Simulation summary

* Al2Au5Ca2 [P4/mmm, no. 123]: DFT-r2SCAN average Bader volume per Ca atom 13.4 Å^3, average Bader volume per Au atom 26.6 Å^3, average Bader volume per Al atom 11.5 Å^3
* In4IrSr [Cmcm, no. 63], 193Ir Mössbauer spectrum: DFT-r2SCAN Ir Mössbauer isomer shift with respect to iridium metal -0.08 mm/s
* ReMnSr2N4 [Pmmn, no. 59]: DFT-r2SCAN magnitude of the Mn spin magnetic moment with spin-orbit coupling 3.49 μB, magnitude of the Re spin magnetic moment with spin-orbit coupling 0.17 μB
* BaCd [Pm-3m]: DFT-r2SCAN (remark: metallic, and in good metals electrons carry most of the heat) K/μ 1.64, longitudinal sound velocity v_L 2.71 km/s, transverse elastic wave velocity v_t 1.57 km/s, v_m 1.75 km/s, θ_Debye 155 K, minimal lattice thermal conductivity (k_min) 0.29 W m⁻¹ K⁻¹
* Re5Ce12C15 [P-62m, no. 189]: DFT-r2SCAN orbital-resolved DOS at E_F for Ce 5d (eV⁻¹ per Ce atom) 0.23, orbital-resolved DOS at E_F for Ce 4f (eV⁻¹ per Ce atom) 1.30, orbital-resolved DOS at E_F for Re 5d (eV⁻¹ per Re atom) 0.34, orbital-resolved DOS at E_F for C 2p (eV⁻¹ per C atom) 0.070
* SmIr4B4 [P42/n]: DFT-r2SCAN rigidity modulus 80.7 GPa, Young's modulus 219 GPa, Poisson's ratio 0.35, density ρ 13.8 g/cm³, bulk modulus 247 GPa, A_U 0.63
* YCe2Rb3Te6 [C2/m, no. 12]: r2SCAN+rVV10 E_above_hull 2 meV/atom, cohesive energy E_c 4.21 eV per atom, density ρ 4.97 g/cm³, ΔE_f with SOC -1.653 eV per atom
* Al6Y2Ca [P6/mmm, no. 191]: DFT-r2SCAN CIE 1976 lightness 79, a* 0.00, CIE b* -2, colour coordinate C* (CIELAB) 2
* AgIn5O8 [F-43m]: DFT-r2SCAN K/μ 4.16, longitudinal sound velocity v_L 5.20 km/s, transverse elastic wave velocity v_t 2.22 km/s, v_m 2.51 km/s, θ_Debye 311 K, minimal lattice thermal conductivity (k_min) 0.93 W m⁻¹ K⁻¹
* BaGaSn2 [P21/m]: DFT-r2SCAN V_zz at the Ba nucleus 3.01 ×10²¹ V/m², EFG asymmetry (Ba) 0.61, absolute value of the nuclear quadrupole coupling constant of barium 17.2 MHz, highest nuclear quadrupole resonance frequency of barium 9.11 MHz, V_zz at the Ga nucleus 4.05 ×10²¹ V/m², EFG asymmetry (Ga) 0.05
* CuNi2Mg [I4/mmm, no. 139]: DFT-r2SCAN average Bader volume per Mg atom 4.9 Å^3, average Bader volume per Ni atom 14.7 Å^3, average Bader volume per Cu atom 13.8 Å^3
* Mg2HfZr3N6 [C2/m]: DFT-r2SCAN average Bader volume per Mg atom 4.8 Å^3, average Bader volume per Hf atom 10.8 Å^3, average Bader volume per Zr atom 11.0 Å^3, average Bader volume per N atom 14.1 Å^3
* KPO2F2 [Pnma, no. 62]: DFT-r2SCAN fluorine 2p occupation number per atom 5.5, centroid of the occupied F 2p PDOS (E_VBM = 0) -4.98 eV
* MoAc3O6Cl3 [P6_3/m, no. 176]: DFT-r2SCAN E_f -3.2 eV per atom
* NH6AsO4 [I-42d]: DFT-r2SCAN mean atomic volume 9 Å3/atom; vs measured: volume 9.53 Å³/atom (diffraction)
* USr2RbSe5 [Immm, no. 71]: r2SCAN+rVV10 shifted to the HSE06 gap refractive index in the long-wavelength limit 2.41, electronic dielectric constant 5.79, 589 nm refractive index 3.00, Δn (long-wavelength limit) 0.112, birefringence Δn at 589 nm 0.157, optical absorption edge at 1 μm⁻¹ (direct transitions only) 1.59 eV
* Zr2NiPtCu2In2 [P-4m2]: DFT-r2SCAN rigidity modulus 49.7 GPa, Young's modulus 134 GPa, Poisson's ratio 0.35, density ρ 9.96 g/cm³, bulk modulus 148 GPa, A_U 1.7
* FeSc2Si2 [Immm, no. 71]: DFT-r2SCAN E_f -0.7 eV per atom
* Sn4CuBa [Cmcm, no. 63]: DFT-r2SCAN E_f -0.3 eV per atom
* CeTl9Te6 [I4/m, no. 87]: r2SCAN+rVV10 E_f -0.6 eV per atom
* InAg3F6 [P2_1/c, no. 14]: DFT-r2SCAN mean atomic volume 15 Å3/atom
* Ir2Sm3Si2 [Cmcm, no. 63]: DFT-r2SCAN minimum iridium–silicon bond distance d_min 2.45 Å, minimum samarium–iridium bond distance d_min 2.97 Å
* PbAl5Ra5 [P-6m2, no. 187]: DFT-r2SCAN wavelength of the reflectance dip 430 nm, R at the reflectance dip 51 %
* TlNpBr6 [R-3]: r2SCAN+rVV10 shifted to the HSE06 gap refractive index at 589 nm (E ⊥ c) 2.26, RI at 589 nm (along c) 2.44